First-principles data

According to GGA-PBEsol, Rh substituting for Ru in Mg2RuH4 (space group Cmcm) (1 in 8) has a calculated largest spacing between adjacent energy levels near the Fermi level of 0.717 eV and a calculated HOMO-LUMO gap of 0.000 eV.
According to DD-PBE0, InGaPAs (space group P2221) has a calculated largest spacing between adjacent energy levels near the Fermi level of 0.847 eV and a calculated HOMO-LUMO gap of 0.847 eV.
According to DD-r2SCANH, a Cd_Lu center in zircon-type lutetium orthovanadate (1 out of 8) (remark: doubtful: the k-mesh, or the interpolation on it, may be too coarse) has a calculated largest spacing between adjacent energy levels near the Fermi level of 4.540 eV and a calculated HOMO-LUMO gap of 0.480 eV. Experimentally, undoped LuVO4 (I41/amd) has a band gap of 3.8 eV (single crystal).
According to HSE, a Ge_Sn center in chalcopyrite-type zinc tin phosphide (1 out of 10) has a calculated largest spacing between adjacent energy levels near the Fermi level of 1.728 eV and a calculated HOMO-LUMO gap of 1.728 eV. Measurements on ZnSnP2 (chalcopyrite, I-42d) find a band gap of 1.45 eV (300 K, direct, undoped).
At the r²SCAN level, an Y_Sc center in Sc4C3 (space group I-43d) (1 out of 32) shows a calculated largest spacing between adjacent energy levels near the Fermi level of 0.589 eV and a calculated HOMO-LUMO gap of 0.589 eV.
At the HSE level, a neutral V_Bi center (12-fold site) in Bi2Ba5O2 (space group P4/mmm) (36-site supercell) (remark: doubtful: the moment doesn't fit the electron count, so bands are partly filled on this k-mesh) shows a calculated largest spacing between adjacent energy levels near the Fermi level of 0.449 eV, a calculated HOMO-LUMO gap of 0.000 eV, a total spin magnetic moment of the cell of 0.500 μ_B and a largest local spin magnetic moment μ_spin of 0.008 μ_B.
According to HSE, Cr4ZnMnS8 (space group I-4m2) has a calculated largest spacing between adjacent energy levels near the Fermi level of 1.891 eV, a calculated HOMO-LUMO gap of 1.891 eV and a largest local spin magnetic moment μ_spin of 4.396 μ_B.
According to GGA-PBEsol, a neutral V_S center (site 3 of 5) in Zn5MgS5Se (space group P3m1) (36-site supercell) has a calculated largest spacing between adjacent energy levels near the Fermi level of 1.481 eV and a calculated HOMO-LUMO gap of 1.481 eV.
At the HSE level, Cu2BeSiTe4 (space group I-42m) shows a calculated largest spacing between adjacent energy levels near the Fermi level of 0.833 eV and a calculated HOMO-LUMO gap of 0.833 eV.
At the GGA-PBEsol level, a Br_P center in chalcopyrite-type zinc silicon phosphide (1 out of 16) shows a calculated largest spacing between adjacent energy levels near the Fermi level of 0.555 eV and a calculated HOMO-LUMO gap of 0.145 eV. As measured, undoped ZnSiP2 (chalcopyrite, I-42d) has a band gap of 2.1 eV.
According to SG4, a Cd_Ga center in Ga2ZnSiAs4 (space group I-42m) (1 out of 10) has a calculated largest spacing between adjacent energy levels near the Fermi level of 0.733 eV and a calculated HOMO-LUMO gap of 0.000 eV.
At the HSE level, Sr3Ca15BiTe17 (space group Cm) (remark: doubtful: a missing or small moment may come from starting with too little spin, or none) shows a calculated largest spacing between adjacent energy levels near the Fermi level of 1.875 eV and a calculated HOMO-LUMO gap of 0.000 eV.
At the HSE level, a neutral Mn_Ti center in MnTiO4 (space group P2/c) (24-site supercell) (remark: not the ground state) shows a calculated largest spacing between adjacent energy levels near the Fermi level of 2.097 eV, a calculated HOMO-LUMO gap of 2.097 eV, a total spin magnetic moment of the cell of 15 μ_B and a largest local spin magnetic moment μ_spin of 2.806 μ_B.
According to GW (G₀W₀@r2SCAN), a C_S center (site 3 of 3) in wurtz-stannite HgCu2SiS4 (12.5% C doping) has a calculated largest spacing between adjacent energy levels near the Fermi level of 0.863 eV and a calculated HOMO-LUMO gap of 0.863 eV.
According to rSCAN, S substituting for P (site 5 of 5) in Ga2AlB2P5 (space group Cm) (10% S) has a calculated largest spacing between adjacent energy levels near the Fermi level of 0.952 eV and a calculated HOMO-LUMO gap of 0.000 eV.
At the DSH level, VTaO5 (space group Pmc2_1) shows a calculated largest spacing between adjacent energy levels near the Fermi level of 4.002 eV and a calculated HOMO-LUMO gap of 4.002 eV.
According to GGA-PBEsol, Rb2VF2Cl4 (space group C2/m) (remark: doubtful) has a calculated largest spacing between adjacent energy levels near the Fermi level of 0.856 eV.
At the M06-SX level, H4FeO2Br2 (space group C2/m) (remark: doubtful) shows a calculated largest spacing between adjacent energy levels near the Fermi level of 4.530 eV.
At the r²SCAN level, a neutral Y vacancy in tetragonal YOCl (space group P4/nmm) (24-atom cell) shows a calculated largest spacing between adjacent energy levels near the Fermi level of 4.194 eV and a calculated HOMO-LUMO gap of 0.210 eV.
According to HSE, a neutral vanadium antisite on the I site (next to 1 Cd and 2 V) in a sheet of CdVI4 (36-site supercell) has a calculated largest spacing between adjacent energy levels near the Fermi level of 1.750 eV, a calculated HOMO-LUMO gap of 1.750 eV, a total spin magnetic moment of the cell of 20 μ_B and a largest local spin magnetic moment μ_spin of 2.822 μ_B.
At the GGA-PBEsol level, LaBS3 (space group C2/m) shows a calculated largest spacing between adjacent energy levels near the Fermi level of 1.714 eV and a calculated HOMO-LUMO gap of 1.714 eV. In the lab, LaBS3 (Pna21) shows a band gap of 2.9 eV (powder, diffuse reflectance).
According to DD-PBE0, N2H3I3 (space group P2_1/m) has a calculated largest spacing between adjacent energy levels near the Fermi level of 1.633 eV and a calculated HOMO-LUMO gap of 1.633 eV.
According to r²SCAN, a neutral Li_i center in NiMg6O8 (space group Fm-3m) (60-site supercell) has a calculated largest spacing between adjacent energy levels near the Fermi level of 0.674 eV and a calculated HOMO-LUMO gap of 0.674 eV.
At the HSE level, a neutral V_S center (site 3 of 4) in ordered Cd0.5Zn0.5S0.5Se0.5 (space group R3m) (48-site supercell) shows a calculated largest spacing between adjacent energy levels near the Fermi level of 1.578 eV and a calculated HOMO-LUMO gap of 1.578 eV. Experimentally, Cd0.5Zn0.5S0.5Se0.5 (wurtzite, P63mc) has a band gap of 2.43 eV (film, 300 K, optical transmission).